Calculated properties

HfZrCS (space group P6₃mc, no. 186)
functional: r²SCAN
ab-plane electron-phonon resistivity at 300 K: 12.51 μΩ·cm
ρph(300 K) along c: 25.70 μΩ·cm
total EPC strength λ: 0.157
300 K electron mean free path: 20.69 nm

Sc₆CuAuIn₄ (space group I4/mmm, no. 139)
functional: HSE12s
cell volume per atom: 21.3 Å3/atom

AgIn₂AsSe₂ (space group I4̄m2, no. 119)
functional: r²SCAN
cell volume per atom: 28.2 Å3/atom

InAl₂P₂N (space group P3m1, no. 156)
functional: r²SCAN
electron effective mass: 0.12 mₑ

magnesium methanide (space group Fm3̄m, no. 225), -1.5% biaxial strain parallel to (001)
functional: DD-r2SCANH
calculated band gap Eg: 1.70 eV

CuAuAl2O4 (space group P-6m2), 1 + 1 superlattice
functional: GGA-PBEsol
cell volume per atom: 10.5 Å3/atom

Sr₂AuNi₂ (space group Immm, no. 71)
functional: GGA-PBEsol
remark: without LO-TO splitting
highest phonon wavenumber at q = 0 (without LO–TO splitting): 175 cm-1

Rb₂SnCd₂Te₄ (space group C2/m, no. 12)
functional: HSE
electron effective mass: 0.35 mₑ

CaAlAg₄ (space group F4̄3m, no. 216)
functional: HSE
remark: doubtful: it includes the strain energy of another functional's geometry
ΔHf: -0.11 eV per atom

strontium tin oxide (space group R3̄c, no. 167)
functional: r²SCAN
cell volume per atom: 13.3 Å3/atom
experiment: SrSnO3 (Pnma): volume = 13.13 Å³/atom (diffraction)

Sr₂ZnTeO₆ (space group C2/m, no. 12)
functional: r2SCAN+D4
electron effective mass: 0.36 mₑ

InGa₂Al₂Sb₅ (space group Imm2, no. 44)
functional: PBE0
calculated band gap Eg: 1.62 eV